r2SCAN meta-GGA gives lithium hydride in Fm-3m (-3.6% biaxial strain in the (111) plane, other dimensions held) a calculated band gap of 3.6 eV.
HSE06@PBE gives MoSeTe3W in P3m1 (+0.75% shear strain between [11-20] and [1-100]) a calculated band gap of 1.1 eV.
DFT (PBEsol) gives Co2Pt3Si10 in I4/mmm (at 3 GPa) a density of states within about 0.4 eV of the Fermi level of 0.176 states/eV per atom.
DFT (PBE) predicts that zinc-blende CdS in F-43m (+0.75% biaxial strain in the (111) plane) (remark: without LO-TO splitting) has a highest zone-center phonon frequency of 213 cm⁻¹. In the lab, CdS (F-43m) shows a highest zone-centre phonon of 246 cm⁻¹ (film, 4.1 nm, 100 K, in situ resonant Raman).